Within MACE-MPA-0 (machine-learned potential), As1 Ca1 Co2 P1 (I4mm) (remark: doubtful: it relaxed to a cell whose proportions differ from the given one's by over 8%) is found to have a volume of 16.0 Å³ per atom.
Within GGA-PBEsol, MgNbC2 (P4/mmm) is found to have a volume of 11.1 Å³ per atom.
Cr2 K1 O3 Rb1 (R-3m) was studied in CHGNet 0.3.0 (machine-learned potential), where its volume equals 30.0 Å³ per atom.
Fe2 Ni8 Pd1 Pt1 (P2/m) (+3% biaxial strain in the (001) plane) was studied in PET-OMat-S (machine-learned potential), where its volume equals 12.3 Å³ per atom.
Within rev-vdW-DF2, Re1 S4 Sn1 (P3m1) (at 1.5 GPa) is found to have a volume of 19.8 Å³ per atom.
SnSi7 (Cm) was studied in r²SCAN, where its volume equals 21.7 Å³ per atom.
Within PET-MAD-S 1.6 (machine-learned potential), Mo4 Ta1 Zr1 (F-43m) (at 10 GPa) is found to have a volume of 16.5 Å³ per atom.
C1 N1 Zr2 (Pm) was studied in r²SCAN, where its volume equals 12.6 Å³ per atom.
ordered Mg0.125Zn0.875O (Cm) was studied in PBE+D3(BJ), where its volume equals 12.0 Å³ per atom.
Within CHGNet 0.3.0 (machine-learned potential), Fe1 Mn1 Ni2 (I-4m2) (+2.4% biaxial strain in the (001) plane) (remark: not the ground state; doubtful: it relaxed to a cell whose proportions differ from the given one's by over 8%) is found to have a volume of 11.4 Å³ per atom.
Cu3Au-type MnPt3 was studied in r²SCAN+rVV10, where its volume equals 14.8 Å³ per atom. Experimentally, MnPt3 (Pm-3m) has a volume of 14.83 Å³/atom (diffraction).
Within LDA, In4C2Ge (R3m) (at 2 GPa) is found to have a volume of 18.9 Å³ per atom.
Within GGA-PBE, AlCNi3 (Pm-3m) (-2.25% biaxial strain in the (001) plane) is found to have a volume of 10.4 Å³ per atom.
Ca1 Se1 Te1 Zn1 (R3m) (at 1.5 GPa) was studied in GGA-PBEsol, where its volume equals 23.8 Å³ per atom.
Within PET-OMAD-S (machine-learned potential), ordered NiGe0.5Si0.5 (P2_1/m) is found to have a volume of 12.5 Å³ per atom.
ordered Ta0.8Nb0.2C (I4/mmm) was studied in PET-OMat-S (machine-learned potential), where its volume equals 11.3 Å³ per atom.
Within GGA-PBE, SnGeBi4Te8 (C2/m) (-1.5% biaxial strain in the (001) plane) is found to have a volume of 32.3 Å³ per atom.
Within GGA-PBEsol, Hf1 O5 W1 (C2) (+1.2% biaxial strain in the (100) plane) is found to have a volume of 12.4 Å³ per atom.
Ge1 Ni2 Zn1 (Fm-3m) (at 3 GPa) was studied in rev-vdW-DF2, where its volume equals 11.9 Å³ per atom.
Within MACE-MPA-0 (machine-learned potential), PtCoGeSi (P21/m) is found to have a volume of 14.2 Å³ per atom.
InTaCl8 (P2) (-0.75% biaxial strain in the (010) plane) was studied in PBE+D3(BJ), where its volume equals 27.6 Å³ per atom.
Within GGA-PBE, MgZnO2 (P4/mmm) is found to have a volume of 9.9 Å³ per atom.
Within vdW-DF-C09, Cl3 Ti1 (P-31m) is found to have a volume of 21.8 Å³ per atom. Experiment gives Cl3 Ti1 (R-3) a volume of 24.04 Å³/atom (diffraction).
Ca1 Mg1 O1 S1 (Pmmm) was studied in GGA-PBE, where its volume equals 19.0 Å³ per atom.
Within r²SCAN, Bi1 Br1 O1 (Pnma) is found to have a volume of 22.4 Å³ per atom. Experiment gives Bi1 Br1 O1 (P4/nmm) a volume of 20.64 Å³/atom (diffraction).
Within GGA-PBE, Lu1 O7 Si2 Y1 (C2) is found to have a volume of 13.1 Å³ per atom.
Within GGA-PBEsol, CdPbSSe (R3m) is found to have a volume of 23.9 Å³ per atom.
Within PET-MAD-S 1.6 (machine-learned potential), ordered Sc0.75In0.25N (R-3m) (-4.5% uniaxial strain along [0001]) is found to have a volume of 11.3 Å³ per atom.
Ca3 Ho1 Mn4 O12 (Pm) was studied in PBE+U, where its volume equals 11.0 Å³ per atom.
Ru5Co (P-6m2) was studied in LDA, where its volume equals 12.7 Å³ per atom.
Co1 F4 Ni1 (P2_1/c) (-1.5% uniaxial strain along [010]) was studied in GGA-PBEsol, where its volume equals 11.0 Å³ per atom.
Co2 Fe3 (Fmmm) (+2% biaxial strain in the (100) plane) was studied in MACE-MPA-0 (machine-learned potential), where its volume equals 11.8 Å³ per atom.